First-principles data

Ge1 N4 Si2 in P2_1/m, uniaxial [010] strain of +1% by GFN1-xTB (tight binding) => average volume per atom 11.9 Å^3/atom
ordered InGa0.5Al0.5Se3 in P-6m2 by MACE-MPA-0 (machine-learned potential) => average volume per atom 25.2 Å^3/atom
Gd1 Ge2 Ru2 in I4/mmm, biaxially strained by -1% in the (001) plane by SevenNet-0 (machine-learned potential) => average volume per atom 18.1 Å^3/atom
Co1 P1 W1 in Pnma, biaxially strained by +1% in the (001) plane by DFT-PBE => average volume per atom 12.4 Å^3/atom
Ga3 N4 Y1 in Cm by DFT-PBEsol => average volume per atom 12.9 Å^3/atom
AgTlS in Pnma by DFT-r2SCAN => average volume per atom 24.3 Å^3/atom
Mo1 N2 Zr1 in P-6m2, biaxially strained by +2% in the (0001) plane by DFT-PBE => average volume per atom 11.6 Å^3/atom
Au by DFT-PBEsol => average volume per atom 17.0 Å^3/atom [experimental value: volume = 16.88 Å³/atom (293 K, diffraction)]
Mo3Mn2NiB in Fd-3m by DFT-PBE => average volume per atom 12.4 Å^3/atom
ordered PtGe0.5Si0.5 in Pmc2_1 by SevenNet-0 (machine-learned potential) => average volume per atom 16.4 Å^3/atom
Li2GeMoO6 in R-3, at 4 GPa by DFT-r2SCAN => average volume per atom 9.3 Å^3/atom
Ba1 O9 Sn3 Sr2 in P4/mmm, biaxially strained by -1.6% in the (001) plane by rigid-ion Morse (force field) => average volume per atom 13.4 Å^3/atom
Cs1 O6 Ti2 Y1 in P4/mmm by DFT-PBE => average volume per atom 12.5 Å^3/atom
Al5 Co4 Ni1 in P4/m, biaxially strained by -1.2% in the (001) plane by MEAM (force field) => average volume per atom 11.6 Å^3/atom
LiCo2AlO4 in C2/m by MACE-MPA-0 (machine-learned potential) => average volume per atom 9.0 Å^3/atom
ordered In0.5Al0.5Sn2P in P-6m2 by DFT-r2SCAN => average volume per atom 24.1 Å^3/atom